DFT results

Compound & Space group & Case & measured & Method & Remark & Result \\
\hline
Li₃NbO₄ (lithium orthoniobate) & I4̄3m, No. 217 & substitutional Ge on the Nb site (GeNb), 1 of 4 replaced & - & DFT-r2SCAN & - & lattice constant a 8.333 Å; mean distance from the doped site to its 3 nearest neighbours 1.853 Å; change in volume per atom -1.868 % \\
CrRuFeGe & R3m & Ga substituting for Ge, 1 in 8 & - & DFT-PBEsol & - & lattice constant a 4.100 Å; lattice constant c 10.03 Å; mean distance from the doped site to its 8 nearest neighbours 2.529 Å; change in volume per atom -0.086 % \\
cubic barium zirconate & Pm3̄m, No. 221 & substitutional La on the Zr site (LaZr), 1 of 8 replaced & - & DFT-r2SCAN & - & lattice constant a 4.245 Å; mean distance from the doped site to its 6 nearest neighbours 2.286 Å; change in volume per atom 2.760 % \\
Y₈BTe₄Se₃ & R3̄m, No. 166 & - & - & DFT-r2SCAN & - & lattice constant a 8.305 Å; lattice constant c 21.04 Å \\
Sr2Pd2Zn3 & C2/m & - & - & DFT-r2SCAN & - & lattice constant a 10.99 Å; lattice constant b 4.121 Å; lattice constant c 7.553 Å \\
ordered Nb₃In₀.₂₅Al₀.₇₅ & Pmmm, No. 47 & - & - & DFT-r2SCAN & - & lattice constant a 5.203 Å; lattice constant b 5.236 Å; lattice constant c 10.39 Å \\
Y₂ScAlO₆ & R3̄, No. 148 & - & - & DFT-r2SCAN & - & lattice constant a 5.483 Å; lattice constant c 13.08 Å; density 5.060 g/cm³; mean distance to the nearest neighbour 1.986 Å; shortest distance between two atoms 1.904 Å \\
Fe2Ir9Ni & P4/mmm & Pd substituting for Ni, 1 in 4 & - & DFT-PBEsol & doubtful & lattice constant a 3.766 Å; lattice constant c 11.30 Å; mean distance from the doped site to its 12 nearest neighbours 2.706 Å; change in volume per atom 1.386 % \\
Ca₂Ag & I4/mmm, No. 139 & - & - & DFT-r2SCAN & - & lattice constant a 3.712 Å; lattice constant c 13.40 Å \\
Ge₂ZrTiO₆ & R3m, No. 160 & substitutional Li on the Ge site (LiGe) (site 2 of 2), 1 of 6 replaced & - & DFT-HSE06 & - & lattice constant a 5.615 Å; lattice constant c 14.54 Å; mean distance from the doped site to its 3 nearest neighbours 1.993 Å; change in volume per atom 0.216 % \\
Mn₃Fe₂Si₃ & P6₃/mcm, No. 193 & - & a = 6.863, c = 4.763 Å (300 K, time-of-flight neutron powder diffraction) & DFT-PBEsol & - & lattice constant a 6.571 Å; lattice constant c 4.605 Å \\
zinc-blende ZnS & #216 & boron replacing zinc, 1/27 substitution & - & DFT-r2SCAN & - & lattice constant a 5.369 Å; mean distance from the doped site to its 4 nearest neighbours 2.008 Å; change in volume per atom -1.147 % \\
CaV₂O₆ (calcium metavanadate) & C2/m, No. 12 & - & a = 10.063, b = 3.674, c = 7.04 Å (powder, synchrotron X-ray diffraction, on the paper's own axes) & DFT-r2SCAN & - & lattice constant a 10.12 Å; lattice constant b 3.642 Å; lattice constant c 7.141 Å; density 3.090 g/cm³; mean distance to the nearest neighbour 1.781 Å; β of the conventional cell 103.6 ° \\
Cs2Li3At5 & C2/m & - & - & DFT-HSE06 & - & lattice constant a 17.29 Å; lattice constant b 4.863 Å; lattice constant c 11.32 Å \\
Ti₃TaC₂N₂ & R3̄m, No. 166 & - & - & DFT-r2SCAN & - & lattice constant a 3.056 Å; lattice constant c 29.90 Å; density 7.756 g/cm³; mean distance to the nearest neighbour 2.146 Å; shortest distance between two atoms 2.132 Å \\
Ti₂AlN MAX phase & - & substitutional Li on the Ti site (LiTi), 1 of 16 replaced & - & DFT-r2SCAN & - & lattice constant a 2.980 Å; lattice constant c 13.60 Å; mean distance from the doped site to its 3 nearest neighbours 2.101 Å; change in volume per atom 0.076 % \\